Calculated properties

SrCa2MoO6 (R3), no spin; r2SCAN meta-GGA; E_form -2.9 eV per atom
monoclinic potassium hexabromostannate; r2SCAN+rVV10; E_form -1.3 eV per atom [experiment: formation enthalpy -1214 kJ/mol (at 298 K, by solution calorimetry)]
RuVTe (F-43m); r2SCAN meta-GGA; E_form -0.2 eV per atom
InSiTe3 (No. 162); r2SCAN+rVV10; E_form -0.3 eV per atom